Calculated properties

## Fe5Pt6Pd (Cmmm, #65)
DFT-r2SCAN results
formation energy: -0.31 eV per atom

## W2AlC (P63/mmc, #194)
DFT-r2SCAN results
elastic constant C33: 369.9 GPa
elastic constant C44: 144.5 GPa
Poisson's ratio (Hill average): 0.297
longitudinal speed of sound in a polycrystal: 5.272 km/s
transverse speed of sound in a polycrystal: 2.832 km/s
elastic Debye temperature: 398.7 K

## MnCoB2 (Pmc21), at 6 GPa
DFT (LDA) results
magnetic moment: 0.17 μB per atom
experiment: Co0.5Mn0.5B (alloy, Pnma) at ambient pressure: saturation moment per atom 0.4245 μB (VSM)

## SnGe5Pb2 (Pmm2), -2.25% uniaxial strain along [001]
DFT-PBEsol results
volume: 28.2 Å³ per atom

## In6GaN7 (R3, #146), -2.4% [1-100] uniaxial strain
DFT-r2SCAN results
remark: doubtful: the gap is so narrow that the bands may be crossed or inverted
calculated band gap: 0.03 eV

## NaNbS2 (P-6m2, #187), (0001) in-plane biaxial strain of -3%
LDA+SOC results
hole mass (harmonic mean over directions): 0.561 m_e

## NbSn2S2Se4 (P3m1, #156)
rev-vdW-DF2 results
volume: 23.0 Å³ per atom

## BaMgYTaO6 (F-43m)
DFT-HSE06 results
calculated smallest direct gap: 4.546 eV
hole mass (harmonic mean over directions): 1.133 m_e

## Zn2InSb2 (I4/mmm, #139), (110) in-plane biaxial strain of +2.4%
r²SCAN+SOC results
volume: 25.8 Å³ per atom

## La4PTe2O (P2/m, #10)
DFT-r2SCAN results
elastic Debye temperature: 270.8 K

## OsIn2 (Fddd, #70)
PET-OMAD-S (machine-learned potential) results
lowest optical phonon at the zone centre (negative if imaginary): 44.62 cm⁻¹

## Cs2NpI6 (Fm-3m)
DFT-r2SCAN results
magnetic moment: 0.33 μB per atom

## TaNb10 (C2/m), at 15 GPa
DFT-r2SCAN results
lattice constant a: 16.44 Å
lattice constant b: 3.218 Å
lattice constant c: 7.188 Å
density: 10.04 g/cm³
mean distance to the nearest neighbour: 2.780 Å
shortest distance from Nb to its first shell of neighbours: 2.772 Å

## K2SrTa2O7 (I4/mmm), -1% uniaxial strain along [110]
DFT-PBEsol results
electron effective mass: 0.42 electron masses

## La3CoO (Pm-3m, #221)
MACE-MPA-0 (machine-learned potential) results
longitudinal speed of sound in a polycrystal: 3.555 km/s
transverse speed of sound in a polycrystal: 1.798 km/s
elastic Debye temperature: 206.6 K

## PtV2Ge4 (R-3m)
DFT-HSE06 results
density of states within about 0.2 eV of the Fermi level: 0.282 states/eV per atom
spin polarisation near the Fermi level: 17.44 %
largest spin moment on one atom: 2.238 μB

## CaAl2ZrO6 (R32, #155)
SevenNet-l3i5+D3(BJ) (machine-learned potential) results
volume: 9.8 Å³ per atom

## EuCa6 (R-3)
DFT-PBEsol results
volume: 39.9 Å³ per atom

## V5S8 (C2/m), +1% biaxial strain in the (100) plane
DFT-PBEsol results
magnetic moment: 0.12 μB per atom

## HfZrSi2O8 (P422)
DFT-r2SCAN results
calculated smallest direct gap: 3.939 eV

## MgLaYO4 (Aem2, #39)
DFT-PBEsol results
formation energy: -3.28 eV per atom

## CuFeBr2I2 (P1, #1)
DFT-PBEsol results
formation energy: -0.45 eV per atom

## Y2C3N6 (R-3c), +1.2% biaxial strain in the (0001) plane
DFT-PBEsol results
energy relative to the unstrained cell: 1.134 meV/atom
mean in-plane stress, positive in tension: 1.124 GPa

## Mn6NiAl (Pm-3, #200)
LDA+SOC results
calculated band gap: 0.00 eV

## Zr4Ti4CdAg3 (I4mm, #107), lattice fixed to that of Zr4Ti4CuAg3
DFT-PBEsol results
density of states within about 0.4 eV of the Fermi level: 0.877 states/eV per atom

## YSc2Pd3 (P4/mmm), at 10 GPa
DFT-r2SCAN results
lattice constant a: 3.258 Å
lattice constant c: 9.990 Å
density: 7.802 g/cm³
mean distance to the nearest neighbour: 2.801 Å
shortest distance from Sc to its first shell of neighbours: 2.756 Å
longest distance from Sc to its first shell of neighbours: 2.805 Å

## TlHgSbBr6 (P312)
DFT-HSE06 results
formation energy: -0.72 eV per atom

## MgCdZn2Te4 (Amm2, #38)
PET-MAD-S 1.6 (machine-learned potential) results
remark: without LO-TO splitting
highest zone-center phonon: 273 cm⁻¹

## MgAu5Zn2 (I4/mmm)
DFT-PBEsol results
lowest optical phonon at the zone centre (negative if imaginary): 60.82 cm⁻¹

## ZrIr7 (Fm-3m)
LAK results
volume: 15.3 Å³ per atom

## SiH8 (I-4m2, #119), 0.5 GPa
DFT (LDA) results
electron effective mass: 0.55 electron masses

## Mo2Ge3 (C2/m, #12)
DFT-r2SCAN results
volume: 15.3 Å³ per atom